{"formula": "C4S6", "sg": "P2_1/c", "xc": "PET-OMAD-S+D3(BJ) (machine-learned potential)", "cell volume per atom [A^3/atom]": 16.3}
{"formula": "TiIr", "sg": "Pmma", "xc": "r2SCAN", "cell volume per atom [A^3/atom]": 14.9, "experimental value": "TiIr (P4/mmm): volume = 14.74 Å³/atom (diffraction)"}
{"formula": "PdNi2B", "sg": "Cmcm", "case": "+0.5% (001) biaxial strain", "xc": "MACE-MPA-0 (machine-learned potential)", "cell volume per atom [A^3/atom]": 10.6}
{"formula": "Y2MnCu4As3", "sg": "P-4m2", "xc": "SevenNet-l3i5 (machine-learned potential)", "cell volume per atom [A^3/atom]": 17.1}
{"formula": "CrRuFeGa", "sg": "F-43m", "xc": "PBEsol", "cell volume per atom [A^3/atom]": 12.2}
{"formula": "Rh4CuZnGa2", "sg": "P4/mmm", "xc": "PET-MAD-S 1.6 (machine-learned potential)", "cell volume per atom [A^3/atom]": 13.2}
{"formula": "CS2 (carbon disulphide)", "sg": "Pbcn", "case": "at 2 GPa", "xc": "rVV10", "cell volume per atom [A^3/atom]": 21.8}
{"formula": "SrPbH6", "sg": "R-3", "xc": "PBEsol", "cell volume per atom [A^3/atom]": 11.4}
{"formula": "ScNi4Zn", "sg": "F-43m", "case": "+1.5% (001) biaxial strain", "xc": "r2SCAN", "cell volume per atom [A^3/atom]": 12.6}
{"formula": "Lu6Se5", "sg": "C2/m", "case": "+0.8% (001) biaxial strain", "xc": "PBEsol", "cell volume per atom [A^3/atom]": 22.6}
{"formula": "CsSbN2", "sg": "Fd-3m", "xc": "HSE06", "cell volume per atom [A^3/atom]": 21.8}
{"formula": "YTaN2O", "sg": "Pmc21", "xc": "r2SCAN", "cell volume per atom [A^3/atom]": 13.1}
{"formula": "Fe3Sn2", "sg": "R-3m", "case": "at 3 GPa", "xc": "SevenNet-l3i5 (machine-learned potential)", "cell volume per atom [A^3/atom]": 15.8}
{"formula": "Ni2CuSn4", "sg": "R-3m", "case": "+2% (0001) biaxial strain", "xc": "PBEsol", "cell volume per atom [A^3/atom]": 18.8}
{"formula": "A15 Ta3Au", "case": "ε_[110] = +1.2%, uniaxial", "xc": "CHGNet 0.3.0 (machine-learned potential)", "cell volume per atom [A^3/atom]": 18.1, "experimental value": "unstrained Ta3Au (Pm-3n): volume = 17.78 Å³/atom (diffraction)"}
{"formula": "Ti6C", "sg": "P-31m", "xc": "r2SCAN", "cell volume per atom [A^3/atom]": 15.8}
{"formula": "Mn5FeC2", "sg": "Pmn21", "case": "at 4 GPa", "xc": "SevenNet-l3i5 (machine-learned potential)", "cell volume per atom [A^3/atom]": 9.1}
{"formula": "pyrite-type PtBi2", "sg": "Pa-3", "xc": "LAK", "cell volume per atom [A^3/atom]": 28.0, "experimental value": "volume = 25.08 Å³/atom (diffraction)"}
{"formula": "W3Mo4", "sg": "Fmm2", "case": "ε_[001] = -0.8%, uniaxial", "xc": "EAM (force field)", "cell volume per atom [A^3/atom]": 15.7}
{"formula": "Cd8S6TeSe", "sg": "Pm", "xc": "Stillinger-Weber (force field)", "cell volume per atom [A^3/atom]": 26.2}
{"formula": "NbP2", "sg": "C2/m", "case": "+2% biaxial strain in the (001) plane", "xc": "HSE03", "cell volume per atom [A^3/atom]": 16.2}
{"formula": "TiNbSn2As2", "sg": "P4mm", "xc": "HSE06", "cell volume per atom [A^3/atom]": 19.6}
{"formula": "CdHg3S4", "sg": "R3m", "case": "ε_[1-100] = +2.4%, uniaxial", "xc": "r2SCAN", "cell volume per atom [A^3/atom]": 26.1}
{"formula": "WRu8", "sg": "I4/mmm", "xc": "r2SCAN", "cell volume per atom [A^3/atom]": 13.8}
{"formula": "CaSnS2", "sg": "Fd-3m", "xc": "PET-OMat-S+D3(BJ) (machine-learned potential)", "cell volume per atom [A^3/atom]": 23.7}
{"formula": "CuAl6", "sg": "I4/mmm", "xc": "EAM (force field)", "cell volume per atom [A^3/atom]": 15.0}
{"formula": "AgInTe2 (silver indium telluride)", "sg": "Amm2", "xc": "PBEsol", "cell volume per atom [A^3/atom]": 33.2, "experimental value": "AgInTe2 (I-42d): volume = 33.02 Å³/atom (diffraction)"}
{"formula": "Mo3Pd", "sg": "Pm-3n", "xc": "TM", "cell volume per atom [A^3/atom]": 15.3}
{"formula": "PdS2 (palladium disulfide)", "sg": "Pnnm", "xc": "r2SCAN", "cell volume per atom [A^3/atom]": 17.8, "experimental value": "PdS2 (Pbca): volume = 18.99 Å³/atom (diffraction)"}
{"formula": "β-cobalt", "case": "ε_[001] = -3%, uniaxial", "xc": "PBEsol", "cell volume per atom [A^3/atom]": 10.4, "experimental value": "unstrained Co (Fm-3m): volume = 11.13 Å³/atom (diffraction)"}
{"formula": "In5Ga3Se7S", "sg": "P3m1", "case": "at 2 GPa", "xc": "r2SCAN+D3(BJ)", "cell volume per atom [A^3/atom]": 25.7}
{"formula": "GeSn10C3", "sg": "R3m", "xc": "rev-vdW-DF2", "cell volume per atom [A^3/atom]": 23.4}